Compound, Symmetry, Functional, Remark, Result, experimental value
Mg1 Se4 Sn1 Sr1, #43, optB88-vdW, -, volume 29.2 Å³ per atom, "volume = 28.47 Å³/atom (293 K, diffraction)"
O4 W1 Zn1, #13, revPBE, from a calculation that gave no moduli, elastic constant C11 178 GPa; elastic constant C12 39.5 GPa; elastic constant C13 95.8 GPa; elastic constant C33 254 GPa; elastic constant C44 38.4 GPa; elastic constant C66 -0.8 GPa, -